First-principles data

HfPd<sub>2</sub>Si (P6<sub>3</sub>/mmc), lattice fixed to that of HfPd<sub>2</sub>Al by r2SCAN → bulk resistivity at room temperature 45.1 micro-ohm cm
Mo<sub>2</sub>N (Pmmn) by r2SCAN → bulk resistivity at room temperature 25.9 micro-ohm cm
Al<sub>2</sub>NiTi (P3m1) by r2SCAN → bulk resistivity at room temperature 132.2 micro-ohm cm
CuHfTi (P4/nmm) by r2SCAN → bulk resistivity at room temperature 33.6 micro-ohm cm
PtZnZr (Cmcm) by PBEsol → bulk resistivity at room temperature 36.1 micro-ohm cm
LaTiAs2 (R-3m) by PBEsol → bulk resistivity at room temperature 33.8 micro-ohm cm
Al<sub>3</sub>Cu<sub>2</sub>La (P6/mmm) by PBEsol → bulk resistivity at room temperature 17.8 micro-ohm cm
CuNiSb2 (P-3m1) by PBEsol → bulk resistivity at room temperature 8.5 micro-ohm cm
N<sub>2</sub>TaZr (P-62m) by PBEsol → bulk resistivity at room temperature 22.2 micro-ohm cm
Ag<sub>2</sub>Al<sub>4</sub>MoNb (P-4m2) by PBEsol → bulk resistivity at room temperature 49.2 micro-ohm cm
As<sub>2</sub>Si<sub>2</sub>TaTi (P4mm) by r2SCAN → bulk resistivity at room temperature 25.0 micro-ohm cm
CoGa<sub>2</sub> (P4/mmm), +1% biaxial strain parallel to (110) by r2SCAN → bulk resistivity at room temperature 9.8 micro-ohm cm
Ta4VC2N3 (P3m1) by PBEsol → bulk resistivity at room temperature 22.1 micro-ohm cm
CaRh<sub>2</sub>Y (Fm-3m), lattice fixed to that of CaYPt<sub>2</sub> by r2SCAN → bulk resistivity at room temperature 4.1 micro-ohm cm
Au2PdCuIn2 (C2) by PBEsol → bulk resistivity at room temperature 17.1 micro-ohm cm
CuPd (R-3m) by PBEsol → bulk resistivity at room temperature 2.7 micro-ohm cm; vs measured: CuPd (Pm-3m): resistivity 5.48 μΩ cm (polycrystal, 295 K, resistometry)
HfScZn<sub>2</sub> (Fm-3m), lattice fixed to that of HfTiZn<sub>2</sub> by r2SCAN → bulk resistivity at room temperature 33.6 micro-ohm cm
SrAl3Si (I4mm) by r2SCAN → bulk resistivity at room temperature 19.2 micro-ohm cm
Mo<sub>2</sub>Nb (P4/mmm) by r2SCAN → bulk resistivity at room temperature 4.9 micro-ohm cm
ScRhCuAu (Pmmm), on the lattice of ScRhPtAu by PBEsol → bulk resistivity at room temperature 9.9 micro-ohm cm
MgTaIr2 (I4/mmm) by r2SCAN → bulk resistivity at room temperature 14.3 micro-ohm cm
Ba<sub>2</sub>LiO<sub>6</sub>Ru (Fm-3m) by PBEsol → bulk resistivity at room temperature 48.3 micro-ohm cm
Ru2CuNi (P4mm) by PBEsol → bulk resistivity at room temperature 15.5 micro-ohm cm
NiRhRuTa (Pmmm) by r2SCAN → bulk resistivity at room temperature 14.9 micro-ohm cm
Sc2PdCu (P4/mmm), on the lattice of Sc2PdAg by PBEsol → bulk resistivity at room temperature 25.6 micro-ohm cm
CMo<sub>2</sub>Rh (P6<sub>3</sub>/mmc) by r2SCAN → bulk resistivity at room temperature 26.3 micro-ohm cm
Ag<sub>4</sub>Al<sub>2</sub>La (I4/mmm) by r2SCAN → bulk resistivity at room temperature 23.1 micro-ohm cm
TiRhPtIn (I-4m2), on the lattice of ScRhPtIn by PBEsol → bulk resistivity at room temperature 99.3 micro-ohm cm
AlCV<sub>2</sub> MAX phase by PBEsol → bulk resistivity at room temperature 16.2 micro-ohm cm; vs measured: resistivity 25 μΩ cm (300 K)
CuGeZr (I4/mmm), lattice fixed to that of CuTiGe by PBEsol → bulk resistivity at room temperature 9.5 micro-ohm cm
Au5SiSb (P4/mmm) by PBEsol → bulk resistivity at room temperature 20.0 micro-ohm cm
Al<sub>4</sub>NiRhRu<sub>2</sub> (Pmm2), ε = -3% along [100], all other strain components zero by PBEsol → bulk resistivity at room temperature 5.0 micro-ohm cm